Simulation summary

1. NW (space group No. 186), uniaxially strained by -1% along [0001]: PET-OMat-S (machine-learned potential) energy relative to the unstrained cell 0.839 meV/atom, uniaxial stress, positive in tension -3.237 GPa
2. zinc-blende SnC (space group F-43m), at 12 GPa: PET-OMat-S (machine-learned potential) volume 15.1 Å³ per atom
3. NbO10TaV2 (space group No. 6): DFT (r2SCAN) hole mass (harmonic mean over directions) 2.392 m_e
4. IMgPZn (space group No. 156), P = 2 GPa: DFT (PBEsol) lowest optical phonon at the zone centre (negative if imaginary) 57.11 cm⁻¹
5. MoS3SeW (space group No. 156), ε_biax = +1% in the (0001) plane, all other strains zero: PBE+D3(BJ) mean distance to the nearest neighbour 2.432 Å, shortest distance from S to its first shell of neighbours 2.404 Å, longest distance from S to its first shell of neighbours 2.421 Å
6. AuCoSn2 (space group P3m1), +1.5% biaxial strain in the (0001) plane: SCAN (remark: doubtful: the average over energy may be far from the value at the Fermi level itself, and can even change the other way) density of states within about 0.4 eV of the Fermi level 0.633 states/eV per atom
7. AsBInN (space group No. 156), P = 0.5 GPa: rev-vdW-DF2 lattice constant a 2.968 Å, lattice constant c 15.46 Å, density 6.040 g/cm³, mean distance to the nearest neighbour 2.113 Å, shortest distance from As to its first shell of neighbours 1.992 Å, longest distance from As to its first shell of neighbours 2.075 Å
8. β-N4Si3, P63 starting geometry: PW91 (remark: doubtful: it includes the strain energy of another functional's geometry) formation energy -1.05 eV per atom; vs measured: formation enthalpy = -828 kJ/mol (powder, 298.15 K, fluorine combustion calorimetry)
9. Br6CaMg2, 2D sheet: PW91 calculated smallest direct gap 4.678 eV
10. CoO (space group No. 160), (0001) plane strained biaxially by -3%: rigid-ion Morse (force field) volume 11.6 Å³ per atom; vs measured: unstrained CoO (Fm-3m): volume = 9.68 Å³/atom (diffraction)
11. HfTaSi2 (space group Pmmm): DFT (r2SCAN) density of states within about 0.2 eV of the Fermi level 0.462 states/eV per atom
12. CuScSiO4 (space group I212121), at 3 GPa: DFT (PBEsol) hole mass (harmonic mean over directions) 2.970 m_e
13. 2H-GaSb: MACE-MPA-0 (machine-learned potential) formation energy -0.17 eV per atom; vs measured: GaSb (F-43m): formation enthalpy = -0.217 eV per atom
14. Nb2Si3C5 (space group R3m): MACE-MPA-0 (machine-learned potential) lowest optical phonon at the zone centre (negative if imaginary) 43.26 cm⁻¹
15. O9Pb3TiZr2 (space group No. 6), (010) plane strained biaxially by +1.6%: DFT (r2SCAN) longest distance from Zr to its first shell of neighbours 2.336 Å, strain normal to the (010) plane -1.182 %
16. CoGe2Ni3Si2 (space group No. 6): DFT (LDA) (remark: doubtful: it includes the strain energy of another functional's geometry) formation energy -0.43 eV per atom
17. zinc-blende GaP (space group No. 216): DFT (PBE) volume 20.9 Å³ per atom; vs measured: volume = 20.24 Å³/atom (diffraction)
18. AlGa3P4 (space group No. 215), (001) plane strained biaxially by +2.4%: DFT (PBEsol) lowest optical phonon at the zone centre (negative if imaginary) 97.28 cm⁻¹
19. O6Pb2SnTi (space group No. 25): RPBE (remark: doubtful: it includes the strain energy of another functional's geometry) formation energy -1.63 eV per atom
20. HfSnSi2O8 (space group I-4m2), -1.5% biaxial strain in the (001) plane: DFT (PBEsol) mean in-plane stress, positive in tension -5.980 GPa
21. double perovskite Ba2NbO6Sc (space group No. 225): DFT (PBE) volume 14.3 Å³ per atom
22. In2Pd9Sn (space group No. 164): PET-OMat-S (machine-learned potential) lowest optical phonon at the zone centre (negative if imaginary) 58.54 cm⁻¹
23. AlN3Sc2 (space group No. 164), uniaxially strained by +1.6% along [0001]: DFT (r2SCAN) volume 10.5 Å³ per atom
24. rutile O2Sn, uniaxially strained by -2% along [001]: rigid-ion Morse (force field) (remark: without LO-TO splitting) highest zone-center phonon 862 cm⁻¹; vs measured: unstrained O2Sn (rutile, P42/mnm): highest zone-centre phonon = 782 cm⁻¹ (single crystal, B2g, Raman active)